Simulation summary

- monoclinic Mg2Cd2S2TeSe in Pm, No. 6: SOGGA11-X calculated band gap 3.90 eV
- Mg2CdZnTe4 in Pmm2: DFT (r2SCAN) energy relative to the P-4m2 ordering -3.198 meV atom⁻¹
- rhombohedral Mg2CdZn4O7 in R3m, No. 160, -1.5% uniaxial deformation along [0001]: DFT (r2SCAN) calculated direct gap E_g,dir 0.965 eV
- trigonal NbW3S3Se5 in P3m1, No. 156, pressurized to 3 GPa: rev-vdW-DF2 volume 18.8 Å3/atom
- tetragonal CsRbK2Sr4Bi4 in I4mm, No. 107, +0.8% equibiaxial strain in (001): PET-OMAD-S+D3(BJ) (machine-learned potential) elastic strain energy 0.375 meV atom⁻¹, average in-plane stress (tensile positive) 0.169 GPa
- TaNbRu4Co2 in Pmm2: DFT-PBEsol DOS near E_F (about ±0.2 eV) 1.094 states/eV per atom
- trigonal Zr3Se2Te4 in P-3m1, No. 164: HSEsol+SOC DOS near E_F (about ±0.2 eV) 0.217 states/eV per atom
- Fe3Ir5 in P2/m: DFT-PBEsol net spin moment 0.00 Bohr magnetons per atom
- tetragonal Pd3Ni5 in P4/mmm, No. 123: WC DOS near E_F (about ±0.2 eV) 1.592 states/eV per atom, spin polarization near the Fermi level -74.27 %, largest local spin magnetic moment μ_spin 0.767 Bohr magnetons, magnetocrystalline anisotropy energy (positive for an easy axis) 0.006 meV atom⁻¹, MAE density (easy axis if positive) 0.076 MJ/m³, orbital moment m_orb of the most strongly magnetic element 0.067 Bohr magnetons
- WMo2S2Se4 in Cm, -2.4% biaxial strain in the (001) plane: HSE06+D3 maximum first-shell Se–neighbour separation r_max 2.525 Å, strain perpendicular to the (001) plane 1.666 %
- monoclinic InAgTeSe in P2/m, No. 10, using the YAgTeSe cell parameters: DFT-PBEsol DOS near E_F (about ±0.2 eV) 0.237 states/eV per atom
- trigonal TaNbVN3 in P3m1, No. 156, +1.5% equibiaxial strain in (0001): rev-vdW-DF2 DOS near E_F (about ±0.2 eV) 0.153 states/eV per atom, elastic strain energy 10.32 meV atom⁻¹, average in-plane stress (tensile positive) 10.52 GPa
- monoclinic BaAs2O6 in C2/c, No. 15, -0.75% uniaxial deformation along [001]: DFT (r2SCAN) CBM effective mass 0.49 mₑ
- monoclinic Ti4CoNiAl5 in Pm, No. 6, -2% equibiaxial strain in (010): DFT (r2SCAN) (remark: doubtful) elastic strain energy 9.946 meV atom⁻¹
- corundum-type In2O3 in R-3c, No. 167, sheared by +2.25% between the [0001] and [1-100] axes: DFT (r2SCAN) elastic strain energy 1.392 meV atom⁻¹, shear component of the stress tensor 1.477 GPa
- monoclinic Sr5N2Se2 in C2/m, No. 12, pressurized to 8 GPa: DFT-PBEsol volume 22.4 Å3/atom
- Ta3Nb3Pt2 in Pmm2: hybrid DFT (HSE06) (remark: without LO-TO splitting) top zone-centre optical mode 297 1/cm
- Ta3CrAl2C2 in P3m1: DFT (r2SCAN) lattice constant a 3.036 Å, lattice constant c 13.52 Å, volumetric mass density 10.35 g/cc, average nearest-neighbor distance 2.270 Å, minimum first-shell distance around Cr 1.991 Å, maximum first-shell Cr–neighbour separation r_max 1.991 Å
- Ba3Sr3Ir3Al2Ga in Cm, +1.6% uniaxial strain along [010]: hybrid DFT (HSE06) calculated band gap 0.00 eV
- cubic AlSb in Pa-3, No. 205: PET-OMat-S (machine-learned potential) formation enthalpy -0.04 eV/atom; vs lab value: AlSb (F-43m): formation enthalpy = -50.4 kJ/mol, or -0.261 eV/atom (298 K)
- SnH3Cl in Cmc21: HSE06+BSE ground-state direct-exciton binding energy 1.135 eV, first bright exciton energy E_X 4.942 eV, refractive index at λ = 589 nm from the Bethe–Salpeter equation 1.921
- rutile TiO2: DFT-PBEsol formation enthalpy -3.11 eV/atom; vs lab value: formation enthalpy = -218 kcal/mol, or -3.151 eV/atom (rutile, 298 K)
- cubic SrMgAl4 in F-43m, No. 216: MACE-MPA-0 (machine-learned potential) bulk modulus B 53 GPa
- triclinic Pd2TeSeS2 in P1, No. 1, +1% equibiaxial strain in (001): DFT-PBEsol calculated band gap 0.00 eV
- triclinic C22H10Cl4N2 in P-1, No. 2, pressurized to 1 GPa: HSE06+D3(BJ) (remark: doubtful) hole conductivity effective mass (directional harmonic mean) 2.187 mₑ
- CuZr in Cm, -1.5% uniaxial strain along [001]: MEAM (force field) elastic strain energy 1.856 meV atom⁻¹, stress along the uniaxial loading direction (positive for tension) -2.298 GPa
- triclinic C10H14FeN4O12 in P-1, No. 2, pressurized to 8 GPa: mBJ (remark: doubtful: the run may have ended in a false, metastable or unconverged electronic or spin state) calculated band gap 1.01 eV
- orthorhombic In2SnSe in Fdd2, No. 43: MACE-MPA-0 (machine-learned potential) volume 33.5 Å3/atom
- orthorhombic Pb2Sn4ZnCdTe8 in Fmmm, No. 69: DFT-PBEsol formation enthalpy -0.28 eV/atom
- tetragonal CO2 in P42/mnm, No. 136: DFT (LDA) lowest q = 0 optical phonon frequency ν_opt (minus sign if imaginary) 143.0 1/cm
- LaPtAl in C2/m: DFT-PBEsol (remark: without LO-TO splitting) top zone-centre optical mode 324 1/cm
- monoclinic C12H12S4 in P21/c, No. 14, pressurized to 8 GPa: HSE06+D3(BJ) (remark: doubtful: the cell isn't fully relaxed) volume 7.8 Å3/atom; vs lab value: C12H12S4 (P21/c) at ambient pressure: volume = 10.66 Å³/atom (296 K, diffraction)